Crystal & Symmetry & System & Method & Remark & Result & experiment \\
\hline
AgAl5 & Pmmn, No. 59 & 1.5 GPa & DFT (PBEsol) & - & lattice constant a 2.889 Å; lattice constant b 14.27 Å; lattice constant c 4.710 Å; density 4.152 g/cm³; mean distance to the nearest neighbour 2.754 Å; mean distance from the Ag site to its 12 nearest neighbours 2.840 Å & - \\
Pb3ZrNb2O9 & P4mm, No. 99 & under uniaxial strain of +1.6% in the [001] direction & RPBE & - & density of states within about 0.4 eV of the Fermi level 0.288 states/eV per atom & - \\
mercury telluride & Fm-3m, No. 225 & with the lattice vectors of SrTe & HSEsol & - & calculated band gap 0.00 eV & unstrained HgTe (F-43m): band gap = 0.0 eV (300 K) \\
Nb2Ni3Ge & P63/mmc & - & DFT (PBE) & - & volume 13.6 Å³ per atom & - \\
Mg2AlTaO6 & Fm-3m, No. 225 & - & DFT (PBEsol) & - & lowest optical phonon at the zone centre (negative if imaginary) -310.9 cm⁻¹; mean electronic relative permittivity 4.463; long-wavelength refractive index (mean over directions) 2.113; birefringence (extraordinary less ordinary index) 0.000 & - \\
rock salt strontium selenide & Fm-3m, No. 225 & - & revPBE & - & calculated band gap 2.33 eV & band gap = 3.81 eV (single crystal, optical spectra) \\
Fe2MnNi & P4/mmm, No. 123 & - & MACE-MPA-0 (machine-learned potential) & without LO-TO splitting & top optical phonon 264 cm⁻¹ & - \\
PdNi7Ge7Si & Pm, No. 6 & (001)-plane biaxial strain: -1.6% & DFT (PBE) & - & lattice constant a 5.297 Å; lattice constant b 3.452 Å; lattice constant c 12.01 Å; density 7.968 g/cm³; mean distance to the nearest neighbour 2.355 Å; shortest distance from Ni to its first shell of neighbours 2.280 Å & - \\